First-principles data

* Al2 La1 P1 (P6₂22, no. 180): MACE-MPA-0 (machine-learned potential) (remark: without LO-TO splitting) top optical phonon 384 cm-1
* Ge3 O8 Si1 (R3̄, no. 148): HSE06@PBE calculated band gap 3.37 eV
* Cd3 Pr1 (R3̄m, no. 166), -1% biaxial strain parallel to (0001): GGA-PBE net moment 0.00 μB/atom
* N1 Zr1 (P6₃/mmc, no. 194), -0.5% [0001] uniaxial strain: r2SCAN meta-GGA volume 12.5 Å³/atom; vs measured: unstrained N1 Zr1 (Fm-3m): volume = 11.99 Å³/atom (diffraction)
* Ba1 F1 H1 (F4̄3m, no. 216): LAK volume 20.9 Å³/atom
* Lu1 O9 Ta3 (P2₁/m, no. 11), -1.5% biaxial strain parallel to (100): GGA-PBEsol (remark: doubtful) hole mass (harmonic mean over directions) 1.695 m_e
* O8 Si3 Sn1 (Cmmm, no. 65): r2SCAN meta-GGA volume 8.8 Å³/atom
* In4Sb3As (P-43m): RPBE Vickers hardness (empirical estimate) 2.908 GPa, longitudinal speed of sound in a polycrystal 3.463 km/s, transverse speed of sound in a polycrystal 1.933 km/s, elastic Debye temperature 193.7 K
* W2MoN3 (P3m1): PET-OMAD-S (machine-learned potential) energy of formation -0.27 eV/atom
* Co2 Fe1 (P6̄m2, no. 187), +2.4% biaxial strain parallel to (0001): PET-OMat-S (machine-learned potential) energy relative to the unstrained cell -0.739 meV/atom, mean in-plane stress, positive in tension -0.655 GPa
* Hf2ZrVN4 (Cmmm), on the lattice of Hf2ZrNbN4: GGA-PBEsol density of states within about 0.2 eV of the Fermi level 0.386 states/eV per atom, spin polarisation near the Fermi level 6.02 %, largest spin moment on one atom 1.042 μB
* Sn4Ge3 (C2/m), +2.4% biaxial strain in the (010) plane, other dimensions held: GGA-PBE calculated band gap 0.00 eV
* BaSrTiSnO6 (Pmmm): GGA-PBE longest distance from O to its first shell of neighbours 2.083 Å
* Na2TaNbO6 (R-3): MACE-MPA-0+D3(BJ) (machine-learned potential) energy of formation -2.74 eV/atom
* C2 Pb1 Si1 (P3m1, no. 156): GGA-PBEsol volume 14.0 Å³/atom
* Ta1 W1 (Cmmm, no. 65): GGA-PBE density of states within about 0.2 eV of the Fermi level 0.758 states/eV per atom, mean Fermi velocity 6.261 10⁵ m/s